Crystal & Symmetry & Case & Theory & Result & experiment \\
\hline
ScMgGa & Cmcm, no. 63 & - & r²SCAN & mean atomic volume 21 Å3/atom & - \\
MgNiO2 & P4/mmm, no. 123 & - & HSE06+D3 & ΔHf -2.2 eV per atom & - \\
T2-MgAl2C2 & P-3m1 & - & HSE & calculated lowest direct bandgap 3.84 eV; theoretical density 3.00 g/cm^3; energy above the convex hull of competing phases -13 meV atom⁻¹ & - \\
low-pressure magnesium boron nitride & - & - & r²SCAN & theoretical density 2.41 g/cm^3; energy above the convex hull of competing phases 16 meV atom⁻¹; E_coh per atom 4.71 eV per atom & density 2.39 g/cm³ (hexagonal, Mg3BN3(I), low-pressure phase) \\
BaCrO2 & Cmcm, no. 63 & - & r²SCAN & ΔHf -2.4 eV per atom & - \\
Na2Co2O5 & Ccc2 & - & r2SCAN+rVV10 & theoretical density 2.86 g/cm^3; energy above the convex hull of competing phases 187 meV atom⁻¹; E_coh per atom 4.22 eV per atom & - \\
Sr3OsO6 & P2_1/c, no. 14 & - & GGA-PBE & ΔHf -2.2 eV per atom & - \\
Sr2SnS4 & Ama2, no. 40 & - & HSE & calculated band gap 3.6 eV & - \\
Rb2FeO3 & C2/c & - & r²SCAN & total magnetic moment per atom 0.0 μB per atom & - \\
Eu2NiCuAs2 & Imm2, no. 44 & - & r²SCAN & total magnetic moment per atom 2.2 μB per atom & - \\
double perovskite La2FeCrO6 & R-3 & - & r2SCAN+U & maximum local magnetic moment 3.97 μB; magnetization 0.19 T; energy by which FM order is favored over the best competing order -22 meV per magnetic atom & - \\
ScNbO4 (scandium niobate) & I4_1md, no. 109 & - & r²SCAN & ΔHf -3.3 eV per atom & - \\
CoO (cobalt(II) oxide) & P4_2/mnm, no. 136 & - & r2SCAN+U & ΔHf -1.2 eV per atom & CoO (Fm-3m): formation enthalpy -237.7 kJ/mol (298 K, Kubaschewski thermochemical tables) \\
Sr3N2(CN2)2 & P-1, no. 2 & - & r2SCANh & ΔHf -0.8 eV per atom & - \\
YbPdAl2 & Cmcm, no. 63 & without spin polarization & r²SCAN & mean atomic volume 19 Å3/atom & - \\
FeO (iron(II) oxide) & C2/c, no. 15 & - & r2SCAN+U & mean atomic volume 10 Å3/atom & FeO (R-3m): volume 10.07 Å³/atom (8 K, diffraction) \\
BaMgTe2 & I4/mcm, no. 140 & - & HSE & calculated band gap 2.0 eV & - \\
Ag2ReI2Cl4 & I4/mmm, no. 139 & - & r2SCAN+rVV10 & ΔHf -0.5 eV per atom & - \\
CsFeTiO4 & Cm, no. 8 & - & r2SCAN+U & maximum local magnetic moment 3.76 μB; magnetization 0.00 T; energy by which FM order is favored over the best competing order -8 meV per magnetic atom & - \\
LuBiGeWO8 & I-4, no. 82 & - & HSE & ΔHf -2.2 eV per atom & - \\
K2BaGe4 & R3m, no. 160 & - & HSE & calculated lowest direct bandgap 1.67 eV & - \\
KLaTc2O6 & P4/mmm & - & r2SCAN+rVV10 & maximum local magnetic moment 1.36 μB; magnetization 0.00 T; energy by which FM order is favored over the best competing order -412 meV per magnetic atom & - \\
CsAuTeO5 & Cmcm, no. 63 & - & r²SCAN & theoretical density 5.93 g/cm^3; energy above the convex hull of competing phases -59 meV atom⁻¹; E_coh per atom 3.61 eV per atom & - \\
Si2O3ClF & R3m, no. 160 & - & HSE & calculated band gap 7.4 eV & - \\